Compound  Symmetry  System  observed  Method  Remark  Highest-frequency Γ mode without LO–TO splitting [cm-1]
Ga3NPSb  P3m1  +1.5% shear strain between [0001] and [11-20]  -  r2SCAN  without LO-TO splitting  579
Nb₂W  I4/mmm, No. 139  -  -  r2SCAN  without LO-TO splitting  232
GeSe  R-3m  +2.4% shear strain between [1-100] and [11-20]  unstrained GeSe (gamma, hexagonal layered, P63mc): highest zone-centre phonon = 269 cm⁻¹ (Raman spectroscopy)  r2SCAN+rVV10  without LO-TO splitting  258
Ga₄NP₂As  Cm, No. 8  -1.2% biaxial strain in the (001) plane  -  r2SCAN  without LO-TO splitting  578